formula; space group; case; method; calculated smallest direct gap [eV]; experimental value
inverse spinel CoFe2O4; Imma, No. 74; -; PBE0; 2.95; -
Ba2ZnWO6; Fm-3m; on the r2SCAN structure; G0W0@r²SCAN, plus r²SCAN's shift by spin-orbit coupling; 4.83; -
BaIn2O4; P2_1/c, No. 14; structure relaxed at the r²SCAN level; G0W0@r²SCAN; 3.09; band gap 2.8 eV (monoclinic, powder, diffuse reflectance)
sulvanite-type Cu3NbS4; -; structure relaxed at the r²SCAN level; r²SCANh; 2.94; -
SrCu2O2; I4_1/amd, No. 141; structure relaxed at the r²SCAN level; B3LYP; 3.69; band gap 3.3 eV (tetragonal, direct)
InPS4; I-4, No. 82; structure relaxed at the r²SCAN level; HISS; 4.15; band gap 3.44 eV
Cs2HgSn3Se8; P212121; on the r2SCAN+rVV10 structure; hybrid DFT (HSE06); 1.88; band gap 1.96 eV (orthorhombic)
BaGa2Si2O8; C2/c; -; revPBE; 4.07; -